Calculated properties

* Eu₀.₂₅Bi₀.₇₅VO₄ (I4₁/amd), statistically disordered mixed crystal: r2SCAN cell volume per atom 14 A^3/atom
* delafossite AgNiO₂ (R3̄m): r²SCAN+U cell volume per atom 11 A^3/atom; vs observed: volume = 11.45 Å³/atom (diffraction)
* Y₀.₆₂₅La₀.₃₇₅VO₃ (P2₁/c), statistically disordered mixed crystal: r²SCAN+U cell volume per atom 12 A^3/atom
* C6H8BKN4 (Cmc21): r²SCAN+rVV10 cell volume per atom 10 A^3/atom; vs observed: volume = 10.98 Å³/atom (150 K, diffraction)
* BaRuGe (P4/nmm): r²SCAN+rVV10 cell volume per atom 25 A^3/atom
* Sc2CrC3 (Pbam): r2SCAN cell volume per atom 11 A^3/atom; vs observed: volume = 11.17 Å³/atom (diffraction)
* Ba₂CoF₆ (I4/mmm): r²SCAN+U cell volume per atom 15 A^3/atom
* Ga₀.₁₂₅B₀.₈₇₅N (P6₃/mmc), statistically disordered mixed crystal: r²SCAN+rVV10 (remark: The cell didn't keep the structure that is given, since its atoms moved up to 1.2 Å from their sites, so its values are those of a distorted form) cell volume per atom 10 A^3/atom
* Al0.75Ir0.25F3 (R-3c), random alloy: r2SCAN cell volume per atom 11 A^3/atom
* SrRu₀.₂₅Ti₀.₇₅O₃ (Pm3̄m), statistically disordered mixed crystal: r2SCAN cell volume per atom 12 A^3/atom
* Al₀.₂₅₄Co₀.₇₄₆ (Fm3̄m), statistically disordered mixed crystal: r2SCAN cell volume per atom 12 A^3/atom
* Pu₃IBr₇ (Cm): r²SCAN+rVV10 cell volume per atom 38 A^3/atom
* ScTa₂S₆ (C2/m): r²SCAN+rVV10 cell volume per atom 21 A^3/atom
* Y2Ru2O7 (Fd-3m): r2SCAN cell volume per atom 12 A^3/atom
* Ag3AlF6 (C2/m): r2SCAN cell volume per atom 13 A^3/atom
* Ba₂SmReO₆ (Fm3̄m): r2SCAN cell volume per atom 15 A^3/atom